At the LDA level, Mo₂S₂TeSe in R3m, No. 160 (1 + 1 superlattice) shows a bulk modulus of 62 GPa.

At the Stillinger-Weber (force field) level, CdHg2Zn3Se3S3 in Cm (1 + 1 superlattice) shows a shear modulus (Hill average) of 28.39 GPa, a Young's modulus (Hill average) of 74.85 GPa, a highest zone-centre vibration of the computed cell of 425.3 cm⁻¹, a Poisson's ratio (Hill average) of 0.318, a longitudinal speed of sound in a polycrystal of 4.184 km/s and a transverse speed of sound in a polycrystal of 2.160 km/s.

According to PBE, Pb3CdSe2S2 in R3m (2 + 2 superlattice) has a hole mass (harmonic mean over directions) of 0.261 m_e.

At the revPBE+D3(BJ) level, a sheet of InGaSSe (two layers, turned 180°, Se over a hollow) shows an ionization potential of 5.73 eV.

At the MACE-MPA-0+D3(BJ) (machine-learned potential) level, SiSe₂ in Ibam, No. 72 shows a volume of 28.5 Å³/atom. In the lab, it shows a volume of 28.25 Å³/atom (diffraction).

At the HSE06 level, a 2D form of BiSbSeTe₂ (two layers, parallel, Te over Te) (remark: doubtful) shows an ionization potential of 5.10 eV.

According to MACE-MPA-0 (machine-learned potential), Mg₂Zn₂SSeTe₂ in P4mm, No. 99 (1 + 1 superlattice) has a formation energy of -0.67 eV/atom.

At the Stillinger-Weber (force field) level, Hg₄TeSSe₂ in P3m1, No. 156 (1 + 1 superlattice) shows a volume of 28.6 Å³/atom.

According to MS2, a 2D form of Bi₂SeTe₂ (two layers, parallel, Te over Te) (remark: doubtful) has an electron affinity of 5.22 eV.

According to PBEsol, Ni₂MnFe in P6̄m2, No. 187 (1 + 1 superlattice) (remark: doubtful: a reported test of magnetic order or of stability may not show what is said of it) has a largest spin moment on one atom of 2.211 μB.

According to PBE, DyPtBi in F4̄3m, No. 216 (remark: doubtful) has a density of states within about 0.4 eV of the Fermi level of 1.842 states/eV per atom and a spin polarisation near the Fermi level of -84.20 %.

At the PBEsol level, W2VCrN4 in P2/m (1 + 1 superlattice) (remark: doubtful: it includes the strain energy of another functional's geometry) shows a formation energy of -0.70 eV/atom.

According to HSE06, a sheet of WSeTe (two layers, parallel, Te over Se) (remark: doubtful) has an ionization potential of 5.67 eV.

At the optB88-vdW level, NaAgSe in P4/nmm, No. 129 shows a formation energy of -0.65 eV/atom.

At the PBE+D3(BJ) level, a 2D form of InSe (two layers, parallel, Se over In) shows a lattice constant a of 4.018 Å, a mean distance to the nearest neighbour of 2.656 Å, a height between the outermost atoms of 13.70 Å and a spacing of the two layers' centres of 8.326 Å.

At the SevenNet-0 (machine-learned potential) level, Li₂MgAg in Pmma, No. 51 (2 + 2 superlattice) shows a shear modulus (Hill average) of 11.00 GPa, a Young's modulus (Hill average) of 29.58 GPa, a Poisson's ratio (Hill average) of 0.344, a longitudinal speed of sound in a polycrystal of 3.711 km/s, a transverse speed of sound in a polycrystal of 1.810 km/s and an elastic Debye temperature of 230.8 K.

According to PBE+D3(BJ), a 2D form of PtS₂ (two layers, parallel, S over a deeper S) has a lattice constant a of 3.555 Å, a mean distance to the nearest neighbour of 2.388 Å, a height between the outermost atoms of 7.256 Å and a spacing of the two layers' centres of 4.795 Å.

At the PBEsol level, CaCdAsH in P4/mmm, No. 123 (1 + 1 superlattice) shows a calculated band gap of 0.00 eV.

According to rSCAN, EuSrAgAuAs₂ in P3m1, No. 156 (1 + 1 superlattice) has a magnetic moment of 1.16 μB/atom.

According to MACE-MPA-0 (machine-learned potential), TaInSeS in Pmc2₁, No. 26 (2 + 2 superlattice) has a shear modulus (Hill average) of 20.77 GPa, a Young's modulus (Hill average) of 54.37 GPa, a Poisson's ratio (Hill average) of 0.309, a longitudinal speed of sound in a polycrystal of 3.205 km/s, a transverse speed of sound in a polycrystal of 1.685 km/s and an elastic Debye temperature of 197.0 K.

At the optB88-vdW level, ThNBr in P4/nmm (remark: doubtful) shows a hole mass (harmonic mean over directions) of 1.060 m_e.

At the PBE+D3(BJ) level, a sheet of InGaS2 (two layers, turned 180°, S over a hollow) shows a binding energy of the two layers of 0.285 J/m².

At the rev-vdW-DF2 level, Mo2W2S4Se3Te in Pm (2 + 2 superlattice) shows a volume of 19.8 Å³/atom.

According to PBE+D3(BJ), a 2D form of ScSbSe₂Te (two layers, parallel, Te over a deeper Se) has a binding energy of the two layers of 0.421 J/m².